DFT results

- C₆O₃N₆ (P2₁2₁2₁): HSE06 calculated smallest valence-to-conduction band separation at the same k-point 5.23 eV
- HgZn₃Te₄ (I4̄2m): HSE06 calculated smallest valence-to-conduction band separation at the same k-point 1.55 eV
- CuZn₂AlTe₄ (I4̄2m): HSE06 calculated smallest valence-to-conduction band separation at the same k-point 2.25 eV
- chalcopyrite MgSiAs₂: r2SCANh calculated smallest valence-to-conduction band separation at the same k-point 1.95 eV, calculated Eg^SOC 1.91 eV, mass per unit volume 3.61 g/cm³, energy above the convex hull of competing phases -23 meV atom⁻¹ [measured: band gap 1.83 eV]
- Li₂SnSe₃ (Cc): HSE06 calculated smallest valence-to-conduction band separation at the same k-point 2.21 eV
- otavite (CdCO₃) (R3̄c): HSE06 calculated smallest valence-to-conduction band separation at the same k-point 5.57 eV
- Li₂HgGeO₄ (Pmn2₁): HSE06 calculated smallest valence-to-conduction band separation at the same k-point 3.35 eV, calculated Eg^SOC 2.85 eV, mass per unit volume 6.11 g/cm³, energy above the convex hull of competing phases 5 meV atom⁻¹
- Sm3WO6Cl3 (P63/m): HSE06 (remark: 4f levels left out) calculated smallest valence-to-conduction band separation at the same k-point 4.35 eV, calculated Eg^SOC 4.31 eV
- CdMoTeO₆ (P4̄2₁m): r2SCAN+D4 calculated smallest valence-to-conduction band separation at the same k-point 3.60 eV [measured: band gap 3.59 eV (tetragonal)]
- MnSbSe2Cl (C2/m): HSE06 calculated smallest valence-to-conduction band separation at the same k-point 1.84 eV
- CsSbAsS4 (P-1): HSE06 calculated smallest valence-to-conduction band separation at the same k-point 2.53 eV, calculated Eg^SOC 2.39 eV
- CaCu3Pt4O12 (Im-3): r2SCAN calculated smallest valence-to-conduction band separation at the same k-point 0.73 eV